First-principles data

HSE predicts that the (110) surface plane of BaN$_3$W (space group C2/m, monoclinic) (14.9 Å thick) has an electron affinity of 0.91 eV.
r²SCAN gives F$_3$Nb$_2$O$_2$ (space group C2/c, monoclinic) a density of states within about 0.4 eV of the Fermi level of 0.380 states/eV per atom.
LDA gives BaGeAs (space group P-6m2) a bulk modulus of 48 GPa.
r²SCAN+SOC predicts that the (110) surface plane of AgSc$_4$Zn$_5$ (space group P4/mmm, tetragonal) (9.3 Å thick) has a density of states within about 0.2 eV of the Fermi level of 0.800 states/eV per atom.
rMS-RPBEl gives CuDySb$_2$ (space group P4/nmm, tetragonal) a net magnetic moment of 1.17 μB per atom.
r²SCAN predicts that a neutral Zr vacancy in Zr4Ni7Ge6 (space group Im-3m) (34-atom cell) has a density of states within about 0.4 eV of the Fermi level of 0.682 states/eV per atom.
HISS gives the (100) surface plane of As$_2$Ga$_4$InSb$_3$ (space group I$\bar{4}$m2, tetragonal) (4.3 Å thick) a calculated band gap of 1.30 eV.
r²SCAN+D3(BJ)-ATM gives a neutral vacant H site in a sheet of BrH$_3$O (35-atom supercell) (remark: doubtful) an ionization potential of 7.61 eV.
HSE predicts that Fe$_3$Ga$_2$ (space group R$\bar{3}$m, rhombohedral) (remark: doubtful: it includes the strain energy of another functional's geometry) has a formation energy of -0.02 eV per atom.
r²SCAN+D3(BJ)-ATM gives the (010) surface plane of Al$_2$CuISe$_3$ (space group Cm, monoclinic) (5.8 Å thick) a surface energy of 0.65 J/m².
HSE predicts that LiLu$_3$Na$_2$Rh$_3$Sb$_3$ (space group Imm2, orthorhombic) has a calculated band gap of 0.59 eV.
r²SCAN predicts that a neutral vacant Zr site (site 3 of 4) in CaO$_{12}$Pb$_3$Zr$_4$ (space group P1, triclinic) (pure-element reservoirs, 40-atom supercell) has a formation energy of 13.12 eV.
HSE gives a neutral vacant Ni site (12-fold site) in Ni$_{12}$Zr (space group I4/mmm, tetragonal) (26-atom supercell) a density of states within about 0.4 eV of the Fermi level of 0.343 states/eV per atom, a spin polarisation near the Fermi level of -12.15 %, a net spin moment of the cell of 16.48 μB and a largest spin moment on one atom of 0.965 μB.
HSE gives the (11-20) surface of BaPtGa2 (space group R-3m) (8.6 Å film) (remark: doubtful: it includes the strain energy of another functional's geometry) a surface energy of 0.82 J/m².
HSE predicts that a substitutional Pb impurity at the Si site in B2 ruthenium monosilicide (1-in-16 replacement) has a density of states within about 0.4 eV of the Fermi level of 0.122 states/eV per atom.
HSE predicts that a neutral N-on-Al antisite (site 1 of 4) in Al$_4$GaN$_5$ (space group Cm, monoclinic) (50-atom supercell) has a mean outward shift of the defect site's first shell of neighbours of -0.002 Å and a largest shift of a host atom of 0.284 Å.
r²SCAN gives vacancy-ordered double perovskite Cs2SnBr6 (space group Fm-3m) a formation energy of -1.57 eV per atom.
GGA-PBEsol gives a substitutional Mg impurity at the Ca site in cotunnite-type calcium difluoride (1-in-8 replacement) a calculated widest gap near the Fermi level of 7.230 eV and a calculated gap between filled and empty levels of 7.230 eV. When undoped CaF2 (Fm-3m) is measured, the band gap is 12.0 eV.
GGA-PBEsol predicts that a substitutional Tl impurity at the In site in In$_2$Zn (space group Fm$\bar{3}$m, cubic) (1-in-16 replacement) has a substitution energy of 0.23 eV.
vdW-DF2 gives the (100) surface plane of CuIrS$_2$ (space group P2/m, monoclinic) (17.7 Å thick) a calculated smallest direct gap of 0.614 eV.
GGA-PBEsol gives a substitutional Al impurity at the Zn site (site 3 of 3) in SrZn$_3$ (space group C2/m, monoclinic) (1-in-27 replacement) a density of states within about 0.4 eV of the Fermi level of 0.477 states/eV per atom.
mTASK gives the (010) surface plane of AsMgNi$_2$ (space group Cmcm, orthorhombic) (4.8 Å thick) a density of states within about 0.2 eV of the Fermi level of 0.440 states/eV per atom.
PET-OMat-S (machine-learned potential) predicts that Hf$_4$MgN$_5$ (space group I4/m, tetragonal) has a lowest optical phonon at the zone centre (negative if imaginary) of 126.7 cm⁻¹.
GGA-PBEsol predicts that Sc4Zn (space group I4/mmm) has a bulk modulus of 61 GPa.
r²SCAN+D3(BJ) predicts that a neutral Au-on-Sn antisite (site 4 of 4) in Au$_3$Cu$_5$Sn$_8$ (space group P$\bar{3}$m1, trigonal) (pure-element reservoirs, 48-atom supercell) (remark: doubtful: it includes the strain energy of another functional's geometry) has a formation energy of 0.33 eV.
r²SCAN gives I substituting for Se in CdGa4Sb4Se (space group Cm) (1 in 4) a lattice constant a of 7.560 Å, a lattice constant b of 4.392 Å, a lattice constant c of 18.00 Å, a mean distance from the doped site to its 4 nearest neighbours of 2.997 Å and a change in volume per atom of 2.540 %.
r²SCAN predicts that AlCoTiV (space group F$\bar{4}$3m, cubic) has a formation energy of -0.43 eV per atom.
HSE gives AlCa$_2$GaIr$_2$ (space group C2/c, monoclinic) a density of states within about 0.4 eV of the Fermi level of 0.341 states/eV per atom.
r²SCAN predicts that ZnCdHgS3 (space group Cc) has a calculated band gap of 1.24 eV.
HISS gives the (010) surface plane of GeIrY (space group Pnma, orthorhombic) (6.4 Å thick) a density of states within about 0.2 eV of the Fermi level of 0.386 states/eV per atom.
r²SCAN predicts that Co$_4$MgY (space group F$\bar{4}$3m, cubic) has a density of 6.718 g/cm³, a mean distance to the nearest neighbour of 2.621 Å, a lattice constant a of 7.013 Å and a mean distance from Co to its 6 nearest neighbours of 2.480 Å.
TASK gives Au substituting for Ca in Ca2Ta2O7 (space group Fd-3m) (1 in 8) a calculated widest gap near the Fermi level of 2.254 eV and a calculated gap between filled and empty levels of 0.442 eV.